How well do first-principles methods describe MnO(OH) (Pnma)?

### Volume
| source | value | notes |
|---|---|---|
| r²SCAN+rVV10 | 8.63 Å³/atom | calculated |
| r²SCAN+U | 8.85 Å³/atom | calculated |
| r²SCAN+U+rVV10 | 8.71 Å³/atom | calculated |
| r2SCAN meta-GGA | 8.77 Å³/atom | calculated |
| lab | 8.72 Å³/atom | diffraction |

### Bulk modulus
| source | value | notes |
|---|---|---|
| r²SCAN+rVV10 | 104 GPa | calculated |
| r2SCAN meta-GGA | 95 GPa | calculated |
| r²SCAN+U | 96 GPa | calculated |
| lab | 84 GPa | powder, energy-dispersive XRD in a multi-anvil press |

### Density
| source | value | notes |
|---|---|---|
| r²SCAN+U+rVV10 | 4.19 g/cm³ | calculated |
| r²SCAN+rVV10 | 4.23 g/cm³ | calculated |
| r2SCAN meta-GGA | 4.16 g/cm³ | calculated |
| r²SCAN+U | 4.12 g/cm³ | calculated |
| lab | 4.2 g/cm³ | groutite, given as specific gravity |
| lab | 4.171 g/cm³ | groutite, X-ray density |
| lab | 4.172 g/cm³ | groutite, calculated from lattice constants, X-ray cell |
| lab | 4.144 g/cm³ | groutite, measured specific gravity |